Compound  Symmetry  Case  Method  Remark  Result  expt.
hexagonal TiW₄C₅  No. 194  compare: mixture  LDA  -  volume in LDA 9.97 Å³ per atom; formation energy in LDA -0.414 eV per atom  -
rhombohedral Mg₃WO₆  No. 148  compare: mixture  LDA  -  volume in LDA 10.55 Å³ per atom; formation energy in LDA -2.844 eV per atom  -
TaS  P-6m2  compare: mixture  LDA  -  volume in LDA 14.73 Å³ per atom; formation energy in LDA -0.924 eV per atom  -
NaCe2Y5Th2N10  P3m1  compare: mixture  LDA  -  volume in LDA 14.96 Å³ per atom; formation energy in LDA -1.756 eV per atom; largest moment on an atom in LDA 0.07 μB  -
tetragonal SrCu₂O₂  No. 141  compare: mixture  LDA  -  volume in LDA 13.70 Å³ per atom; formation energy in LDA -1.579 eV per atom  -
LiNiN  Pmc21  compare: mixture  LDA  -  volume in LDA 9.84 Å³ per atom; formation energy in LDA -0.290 eV per atom; largest moment on an atom in LDA 0.00 μB  -
defect pyrochlore Pb₄Ru₄O₁₃  -  compare: elements  LDA  -  volume in LDA 12.31 Å³ per atom; formation energy in LDA -1.419 eV per atom; largest moment on an atom in LDA 0.00 μB  -
cubic Nd₃Ru₄Ge₁₃  No. 223  compare: mixture  LDA  4f levels left out  volume in LDA 17.94 Å³ per atom; formation energy in LDA -0.475 eV per atom  -
Y5Cu4Sb3  P-3m1  compare: mixture  LDA  -  volume in LDA 22.37 Å³ per atom; formation energy in LDA -0.695 eV per atom  -
ThMg2  Fd-3m  compare: elements  LDA  -  volume in LDA 24.47 Å³ per atom; formation energy in LDA 0.041 eV per atom  volume 26.23 Å³/atom (diffraction); ThMg2 (phase not stated): formation enthalpy -7.5 kcal/mol (298 K)
CsCl-type LiPd  -  compare: elements  LDA  -  volume in LDA 12.11 Å³ per atom; formation energy in LDA -0.401 eV per atom  volume 13.31 Å³/atom (diffraction)
tetragonal Fe₄BAs₂  No. 140  compare: mixture  LDA  -  volume in LDA 10.68 Å³ per atom; formation energy in LDA -0.213 eV per atom; largest moment on an atom in LDA 0.64 μB  -
tetragonal NbZnAl₂  No. 123  compare: mixture  LDA  -  volume in LDA 14.74 Å³ per atom; formation energy in LDA -0.308 eV per atom  -
CaC2-type YC₂  -  compare: mixture  LDA  -  volume in LDA 13.13 Å³ per atom; formation energy in LDA -0.224 eV per atom  volume 13.95 Å³/atom (diffraction), formation enthalpy -105 kJ/mol (298 K, solid-state galvanic cell)
cubic SrZn₁₂  No. 226  compare: mixture  LDA  -  volume in LDA 15.30 Å³ per atom; formation energy in LDA -0.205 eV per atom  -
rhombohedral Mg₂Ni₃Cu  No. 166  compare: elements  LDA  -  volume in LDA 12.49 Å³ per atom; formation energy in LDA -0.197 eV per atom  -
monoclinic Li₇Hf₁₄N₁₈  No. 12  compare: mixture  LDA  -  volume in LDA 10.40 Å³ per atom; formation energy in LDA -1.839 eV per atom  -
triclinic Cr₂SnF₈  No. 2  compare: mixture  LDA  -  volume in LDA 12.61 Å³ per atom; formation energy in LDA -2.655 eV per atom; largest moment on an atom in LDA 2.23 μB  -
tetragonal TaW₂Pd  No. 129  compare: mixture  LDA  -  volume in LDA 15.51 Å³ per atom; formation energy in LDA -0.203 eV per atom  -
TaFe3  P63/mmc  compare: mixture  LDA  -  volume in LDA 11.51 Å³ per atom; formation energy in LDA -0.004 eV per atom; largest moment on an atom in LDA 0.72 μB  -
trigonal ZnMnN₂  No. 156  compare: mixture  LDA  -  volume in LDA 9.38 Å³ per atom; formation energy in LDA -0.240 eV per atom; largest moment on an atom in LDA 2.33 μB  -
tetragonal KTi₄GeO₂Te₂  No. 123  compare: mixture  LDA  -  volume in LDA 18.42 Å³ per atom; formation energy in LDA -1.678 eV per atom  -
trigonal Ta₃In₂C₂  No. 164  compare: mixture  LDA  -  volume in LDA 14.97 Å³ per atom; formation energy in LDA -0.475 eV per atom  -
monoclinic TlZr₂S₄  No. 11  compare: mixture  LDA  -  volume in LDA 23.76 Å³ per atom; formation energy in LDA -1.424 eV per atom  -